First-principles data

We ran PBEsol on monoclinic ordered Ta$_{0.5}$Nb$_{0.5}$N in Pm (Pm configuration, 33% heteroatomic pairs) and found that its ΔE$_{f}$ is -1.4 eV atom⁻¹.
When Al2Cu3 in R-3m is calculated with PET-OMat-S (machine-learned potential), the ΔE$_{f}$ is 0.0 eV atom⁻¹. Experiment gives Al2Cu3 (phase not stated) a formation enthalpy of -26.2 kcal/mol (298 K).
When monoclinic B$_{6}$As$_{5}$Sb in Cm (biaxially strained by -2% in the (001) plane) is calculated with GLLB-SC, the m$_{e}$* is 0.30 m₀.
We ran r2SCAN+SOC on orthorhombic Sn$_{3}$Zn$_{6}$In$_{2}$Sr$_{4}$Ge$_{5}$ in Fmm2 (lattice fixed to that of Sr$_{4}$In$_{2}$Au$_{6}$Sn$_{3}$Ge$_{5}$) (remark: doubtful) and found that its N(E) within ~0.4 eV of E$_{F}$ is 0.284 states/eV per atom.
We ran LDA on orthorhombic Zn$_{4}$CuIr$_{3}$ in Cmcm (remark: doubtful: it includes the strain energy of another functional's geometry) and found that its ΔE relative to the I4/mmm configuration is -9.706 meV atom⁻¹.
When orthorhombic scandium niobate in Cmmm (uniaxial [100] strain of +1.6%) is calculated with DSH, the theoretical band-gap energy is 4.2 eV. Experimentally, unstrained ScNbO4 (monoclinic wolframite-type, P2/c) has a band gap of 4.8 eV (powder, UV-vis diffuse reflectance).
We ran TASK on chalcopyrite copper gallium telluride in I$\bar{4}$2d and found that its m$_{e}$* is 0.11 m₀.
When tetragonal AgEuSeF in P4/nmm is calculated with MGGAC (remark: doubtful: the average over energy may be far from the value at the Fermi level itself, and can even change the other way), the N(E) within ~0.2 eV of E$_{F}$ is 1.534 states/eV per atom.
We ran PBEsol on hexagonal TiRbBr$_{3}$ in P6$_{3}$/mmc and found that its length of lattice vector a is 7.576 Å, its unit cell dimension c is 5.783 Å, its density is 4.309 g/cm^3 and its nearest-neighbor distance averaged over all atoms is 2.829 Å. In the lab, TiRbBr3 (P63/mmc) shows a = 7.527, c = 6.316 Å (experimental cell quoted from ICSD 154257).
When tetragonal SnCoAg$_{2}$S$_{4}$ in I$\bar{4}$ (biaxially strained by +0.5% in the (001) plane) is calculated with HSEsol, the net magnetic moment μ is 0.0 Bohr magnetons per atom.
We ran revTPSS on orthorhombic TaCa$_{2}$O$_{3}$ in Immm (P = 16 GPa) and found that its N(E) within ~0.2 eV of E$_{F}$ is 0.343 states/eV per atom.
We ran rSCAN on cubic As$_{4}$GeS$_{8}$ in F$\bar{4}$3m (P = 3 GPa) and found that its theoretical band-gap energy is 1.0 eV.
We ran SevenNet-0 (machine-learned potential) on monoclinic MgGeTl$_{2}$In$_{2}$O$_{8}$ in Cm and found that its ΔE$_{f}$ is -1.4 eV atom⁻¹.
When GaBr2 in Cm is calculated with r2SCAN, the m$_{h}$* (harmonic average over directions) is 0.692 m₀.
We ran PET-OMat-S (machine-learned potential) on HfZr2N in Immm and found that its ΔE$_{f}$ is -0.9 eV atom⁻¹.
We ran PBEsol on rhombohedral In$_{4}$CsI$_{5}$ in R$\bar{3}$m and found that its frequency of the lowest Γ-point optical mode (negative values denote imaginary frequencies) is 24.67 1/cm.